First-principles data

Within r2SCAN, tetragonal Sc3Ti2N5 in #139 is found to have an average volume per atom of 11 Å3/atom.

tetragonal PdAu3 in #139 was studied in r2SCAN, where its average volume per atom equals 17 Å3/atom.

Within LDA, hexagonal Bi2Ti2Po2S3 in #187 is found to have an average volume per atom of 23 Å3/atom.

monoclinic KNa5H5F in #12 was studied in r2SCAN+rVV10, where its average volume per atom equals 15 Å3/atom.

hexagonal SrBeSi in #187 was studied in r2SCAN, where its average volume per atom equals 22 Å3/atom.

tetragonal RbIrSi in #129 was studied in r2SCAN, where its average volume per atom equals 32 Å3/atom.

tetragonal Mg2HfTl in #123 was studied in r2SCAN, where its average volume per atom equals 21 Å3/atom.

Within r2SCAN+rVV10, LuIr in Cmcm (no spin) is found to have an average volume per atom of 19 Å3/atom. As measured, LuIr (Pm-3m) has a volume of 18.46 Å³/atom (diffraction).

Within r2SCAN, monoclinic Cs2SiTe3 in #12 is found to have an average volume per atom of 48 Å3/atom.

Within r2SCAN, Y2MgTlPb2 in Immm (no spin) is found to have an average volume per atom of 27 Å3/atom.

tetragonal MgHgIn in #107 was studied in r2SCAN, where its average volume per atom equals 23 Å3/atom.

monoclinic KI2O5F in #7 was studied in r2SCAN+rVV10, where its average volume per atom equals 18 Å3/atom.